First-principles data

Measurements on PbO2 (P42/mnm) find a volume of 13.87 Å³/atom (diffraction). PbO2 (C2/m) was studied in r2SCAN, where its volume equals 15 Å³/atom.
Within HSE06, V4GaGe (P4/mmm) (-2% biaxial strain in the (001) plane) is found to have a volume of 13 Å³/atom.
HgZn4SSe4 (R3m) was studied in Stillinger-Weber (force field), where its volume equals 23 Å³/atom.
Na4Ta3NbO12 (Im-3m) was studied in PBEsol, where its volume equals 12 Å³/atom.
Ga6As5Sb (P3m1) was studied in PBEsol, where its volume equals 24 Å³/atom.
Within r²SCAN+D3(BJ)-ATM, osmium monoboride (I4₁md) is found to have a volume of 10 Å³/atom.
InAuMg₂ (Fm3̄m) was studied in r2SCAN, where its volume equals 20 Å³/atom.
Within HSE06, Bi₄MgO₈ (P1̄) is found to have a volume of 15 Å³/atom.
Within r²SCAN+D3(BJ), BiLiOSe (P4/nmm) (-1.5% isotropic strain within the (001) plane) is found to have a volume of 17 Å³/atom.
In4AlP5 (R3m) was studied in PET-OMAD-S (machine-learned potential), where its volume equals 24 Å³/atom.
Within MACE-MPA-0 (machine-learned potential), Pd₂Pt₈WCr (Fmmm) is found to have a volume of 15 Å³/atom.
Within r2SCAN, PdAu2Sn4 (R-3m) is found to have a volume of 23 Å³/atom.
Measurements on NbZrP (Pnma) find a volume of 17.08 Å³/atom (diffraction). NbZrP (I4/mmm) was studied in r²SCAN+SOC, where its volume equals 17 Å³/atom.
In the lab, unstrained PtSi (Pnma) shows a volume of 14.95 Å³/atom (diffraction). orthorhombic platinum silicide (Pnma) (+1.5% isotropic strain within the (100) plane) was studied in HSE06, where its volume equals 15 Å³/atom.
Within PBEsol, Cu₂Pd₂Pt₂FeCr (C222) (remark: not the ground state) is found to have a volume of 13 Å³/atom.
Within PBEsol, hexagonal CoMnGe (+1.6% isotropic strain within the (101̄0) plane) is found to have a volume of 12 Å³/atom.